orthorhombic perovskite sodium magnesium fluoride / r²SCAN+rVV10 / cell volume per atom 11.0 Å3/atom; vs experiment: volume = 11.25 Å³/atom (250 K, diffraction)
C$_3$Si$_5$ in Amm2 / PW91 (remark: doubtful: it includes the strain energy of another functional's geometry) / formation enthalpy 0.48 eV per atom
ScCu$_2$InO$_4$ in C2/m, -3% biaxial strain in the (001) plane, other dimensions held / GLLB-SC (remark: doubtful) / m$_h$* (harmonic average over directions) 2.607 m₀
Fe$_2$Co$_3$Pt$_3$ in P-4m2, +1.6% biaxial strain in the (001) plane / PBE / cell volume per atom 13.3 Å3/atom
Sc3AlN4 in R-3m / PBEsol / cell volume per atom 10.4 Å3/atom
CdGeI6, sheet / r²SCAN+SOC / E$_{vac}$ − E$_{CBM}$ 5.57 eV
Ba3Sn2O7 in I4/mmm / LDA (remark: doubtful: it includes the strain energy of another functional's geometry) / formation enthalpy -2.68 eV per atom
MgSnSi2O7 in C2, on the lattice of CdSnSi2O7 / PBE / calculated minimum direct energy gap 2.890 eV